Benchmark for C3H7NO7Zn (P212121)

Volume. Calculations give 9.82 Å³/atom with r2SCAN+rVV10. Measurements give 10.19 Å³/atom (293 K, diffraction).